Simulation summary

r²SCAN predicts that BaMo4Na3O12 in Im-3 has a volumetric mass density of 5.47 g/cc, an energy above the lowest-energy combination of other phases of 24 meV per atom, an energy of cohesion of 5.39 eV atom⁻¹ and a total density of states (TDOS) at EF of 0.25 per eV per atom.

optB86b-vdW predicts that HLaO4SeY2 in R-3m has a volumetric mass density of 5.44 g/cc.

r²SCAN predicts that the (010) surface of Zr3Ni in Cmcm (no spin) has a surface energy per unit area of 1.61 J m⁻².

r²SCAN predicts that GaOZr3 in Cmcm has an E_form of -1.50 eV atom⁻¹.

GGA-PBEsol predicts that NiGaSn in R-3m has an E_form of -0.28 eV atom⁻¹.

r²SCAN gives Er2OS2 in P2_1/c a bulk modulus K of 103 GPa.

r²SCAN gives As5BiGa9Ge2Si in P3m1 a volumetric mass density of 5.47 g/cc, an energy above the lowest-energy combination of other phases of 73 meV per atom, an energy of cohesion of 3.22 eV atom⁻¹ and a total density of states (TDOS) at EF of 0.08 per eV per atom.

r²SCAN+rVV10 gives Al3C3Nd in R3m a bulk modulus K of 155 GPa.

HSE predicts that InSiS in R-3m has a calculated min. direct gap of 1.61 eV.

r²SCAN+rVV10 predicts that B2TeF6 in C2 has an E_form of -2.67 eV atom⁻¹.

GGA-PBEsol gives Cu9Al in Pbcm a mean atomic volume of 11.7 Å3/atom.

r²SCAN gives BaBi2Se4 in Imma a volumetric mass density of 6.13 g/cc, an energy above the lowest-energy combination of other phases of 85 meV per atom and an energy of cohesion of 3.33 eV atom⁻¹.

r²SCAN predicts that the (110) surface of Zn16SiTe15 in I-43m has a ΔE_ads of undissociated CH4 at the r²SCAN level of -0.14 eV.

r²SCAN predicts that AsHf4N4Te(001) in Pmmm has a surface energy per unit area of 0.59 J m⁻².

HSE predicts that La2O6 in R-3c has a calculated min. direct gap of 5.71 eV and a calculated Eg^SOC of 5.67 eV.

r²SCAN gives BaMgO2(10-12) in P3_121 (remark: about 1.5 eV more on a face of like energy) an ionization potential (semilocal DFT) of 3.80 eV and an electron affinity (semilocal DFT) of -0.03 eV.

r²SCAN gives ditantalum silicide (Ta2Si) in I4/mcm a modulus of rigidity of 124 GPa and a Young's modulus E of 315 GPa.

r²SCAN gives Heusler ScPd2Sn in Fm-3m a volumetric mass density of 8.94 g/cc, an energy of cohesion of 4.76 eV atom⁻¹ and a total density of states (TDOS) at EF of 0.424 per eV per atom.

r²SCAN predicts that P2SiSr in I-42d has a volumetric mass density of 3.21 g/cc, an energy above the lowest-energy combination of other phases of 16 meV per atom and an energy of cohesion of 4.14 eV atom⁻¹.

As measured, ThTi2O6 (C2/m) has a formation enthalpy of -3095 kJ/mol, or -3.5642 eV/atom (monoclinic (thorutite), 298 K). r²SCAN gives thorutite (thorium titanate) an E_form of -3.62 eV atom⁻¹.

r²SCAN predicts that HfRu2Ta(110) in Fm-3m has a workfunction of 4.50 eV.

HSE predicts that RbInAs in P21/c has a calculated bandgap energy of 0.89 eV.

r²SCAN+rVV10 predicts that PdTe3 in P2/m has a net magnetization of 0.00 μB/atom.

r²SCAN predicts that Ca2Hf3O8(100) in C2/m has an IP of 4.48 eV.

r²SCAN gives CoNi2Ta in Cmcm an E_form of -0.27 eV atom⁻¹.

Measurements on AgNiO2 (R-3m) find a volume of 11.45 Å³/atom (diffraction). r²SCAN gives silver nickel oxide (AgNiO2) in Pnma a mean atomic volume of 11.8 Å3/atom.

r²SCAN+rVV10 predicts that La5SiTe4 in I4/m has a mean atomic volume of 33.2 Å3/atom.

r²SCAN+U predicts that a neutral manganese-site vacancy in Ca33GeMn4O38 in R3 has a total magnetic moment difference (cell with one vacancy minus perfect cell) of 5 μB.

r²SCAN+U predicts that AlVO4 in Cmcm has a modulus of rigidity of 76 GPa and a Young's modulus E of 188 GPa.

r²SCAN predicts that Cu3Ga2Ge5Ni8Zn in Pm has a modulus of rigidity of 69 GPa and a Young's modulus E of 181 GPa.

RPBE against the same mixture relaxed again predicts that Al2In6N10SnZn in P1 (compare: mixture) has a RPBE reaction energy for formation from the competing phases of 27 meV per atom.

r²SCAN+rVV10 predicts that the (110) surface of CsCl-type MgRh in Pm-3m has a workfunction of 4.40 eV.